Computed values

formula, symmetry, case, method, remark, result, observed
ordered Ga₀.₅Al₀.₅N, Pmmn, sheared by +1.5% between the [010] and [001] axes, DFT (r2SCAN), -, mean nearest-neighbour distance 2.036 Å; shortest center-to-vertex distance in the Ga coordination polyhedron 2.063 Å; first-shell Ga bond distance (max.) 2.118 Å, -
AgLiCdO2, C2/m, -, HISS, -, computed smallest direct gap 1.834 eV, -
ZrTi₂Pd₃Zn₆, Imm2, -, DFT-PBEsol, without LO-TO splitting, ω_max(Γ) 263 cm⁻¹, -
La₄Ag₃Zn, P4/mmm, -, DFT-PBEsol, -, D(E) averaged from about 0.2 eV below to about 0.2 eV above E_F 1.019 states/eV per atom; Hill-averaged shear modulus G_H 16.37 GPa; Hill Young's modulus E_H 44.75 GPa; stiffness matrix element C11 69.29 GPa; stiffness matrix element C12 51.87 GPa; stiffness matrix element C13 50.36 GPa, -
trigonal selenium, -, -, rev-vdW-DF2, doubtful: two programs disagree under rev-vdW-DF2, computed band gap E_g 0.53 eV, band gap 1.8 eV (0 K)
Rb₂Li₂GeO₄, C2/m, -, SCAN, doubtful: it includes the strain energy of another functional's geometry, formation enthalpy -1.81 eV/atom, -
Ba₂CdSbO₆, Fm3̄m, -, SevenNet-0 (machine-learned potential), without LO-TO splitting, ω_max(Γ) 620 cm⁻¹, -
ordered Rb₀.₅Na₂.₅P, P3m1, -, PET-OMat-S (machine-learned potential), -, formation enthalpy -0.30 eV/atom, -
Cu3AlGa2O6, C2/m, -, DFT-PBEsol, -, mean distance d_avg of the 2 nearest atoms from the Cu site 1.844 Å, -
Sr₂MnHgO₂Se₂, Cm, -, r2SCAN+rVV10, -, mean atomic volume 22.0 Å^3/atom, -
NaInS₂, P3̄m1, -, DD-r2SCANH, -, computed band gap E_g 3.60 eV, NaInS2 (R-3m): band gap 2.3 eV
In₄GaAlP₆, P3m1, -, DFT-PBEsol, -, minimum optical phonon frequency ω_min at the Γ point (imaginary modes negative) 36.09 cm⁻¹, -
NaS, C2/m, -, hybrid DFT (HSE06), -, computed smallest direct gap 2.551 eV, -
FeC2N2Se2, C2/m, -, r2SCAN+rVV10, not the ground state, net magnetic moment μ 0.57 Bohr magnetons per atom, -
K3MgCdBiO6, C2, on the lattice of K3MgCoBiO6, hybrid DFT (HSE06), without LO-TO splitting, ω_max(Γ) 577 cm⁻¹, -
Ba₂InSi₃, Cm, -, DFT-PBEsol, -, mass density 4.907 g/cc; mean nearest-neighbour distance 2.771 Å; lattice parameter a 12.26 Å; cell parameter along the b axis 4.392 Å; c lattice constant 7.425 Å; lattice angle β of the conventional cell 126.7 degrees, -
ZrV2Mo3, Cmmm, -, PET-MAD-S 1.6 (machine-learned potential), -, formation enthalpy 0.01 eV/atom, -
YMnPb, P63/mmc, on the lattice of ScMnPb, HISS, doubtful, minimum optical phonon frequency ω_min at the Γ point (imaginary modes negative) 69.01 cm⁻¹, -
Ti2SiSn, I-4m2, -, PET-OMat-S (machine-learned potential), -, Hill-averaged shear modulus G_H 51.89 GPa; Hill Young's modulus E_H 135.8 GPa; stiffness matrix element C11 178.3 GPa; stiffness matrix element C12 147.7 GPa; stiffness matrix element C13 50.31 GPa; stiffness matrix element C33 215.6 GPa, -
Co₂NiMgN, P4/mmm, -, hybrid DFT (HSE06), doubtful: the cell isn't fully relaxed, formation enthalpy -0.22 eV/atom, -
1T-palladium diselenide, -, -, sX-LDA, -, computed band gap E_g 0.00 eV, "PdSe2 (Pbca): band gap 0.4 eV (powder, resistivity)"
HfFe5S6, P-31m, -, PET-OMat-S (machine-learned potential), not the ground state, frequency of the highest optical mode at Γ in the computed cell 349.4 cm⁻¹, -
NaAg₂ScCl₆, R3̄, "+2% strain along the [11̄00] axis, no transverse cell relaxation", hybrid DFT (HSE06), doubtful: the cell may not be fully relaxed, computed band gap E_g 4.65 eV, -
Y₃Au₂Ga, P4/mmm, +1.5% uniaxial deformation along [100], r2SCAN+SOC, -, mean atomic volume 23.0 Å^3/atom, -
Ga6PAs5, C222, -, DFT (r2SCAN), -, minimum optical phonon frequency ω_min at the Γ point (imaginary modes negative) 79.50 cm⁻¹; Tr(κ_L)/3 at 300 K 32.96 W/m·K; lattice thermal conductivity (κ_xx + κ_yy + κ_zz)/3 at 300 K with one isotope per element 33.54 W/m·K, -
TeO3, R-3c, +1% uniaxial strain along [0001], M06-SX, -, computed smallest direct gap 3.342 eV, -
AgCuAl₂Te₄, I4̄, -, PET-MAD-S 1.6 (machine-learned potential), -, mean atomic volume 29.0 Å^3/atom, -
TaWGeSi₃, P4mm, "(100) biaxial strain, ε = +0.8%", AM05, -, D(E) averaged from about 0.2 eV below to about 0.2 eV above E_F 0.236 states/eV per atom, -
Pb2AlNbO6, Pmm2, -, DFT (LDA), doubtful: it includes the strain energy of another functional's geometry, formation enthalpy -2.64 eV/atom, -
TlMgGaI2Br4, C2, -, DFT-PBEsol, -, incompressibility 18 GPa, -
vanadium monoboride, Pnma, -, OFR2, -, D(E) averaged from about 0.2 eV below to about 0.2 eV above E_F 0.262 states/eV per atom, -
TiRhPtAu, Pmmm, -, DFT (r2SCAN), -, mean atomic volume 15.2 Å^3/atom, -